DFT results

crystal, symmetry, case, method, calculated Eg^dir [eV], experiment
anosovite-type tritantalum pentanitride, -, on the r2SCAN structure, DD-RSH-CAM with spin-orbit coupling, 2.58, -
monoclinic potassium metasilicate, "P21/c, #14", -, HSE06+D3, 5.76, -
KEuSiS4, P21, -, B3LYP, 1.28, band gap 1.72 eV
InAlP2, I-42d, -, B3LYP, 2.73, "In0.5Al0.5P (zincblende random alloy, F-43m): smallest direct gap 2.6 eV (film, low-temperature optical absorption)"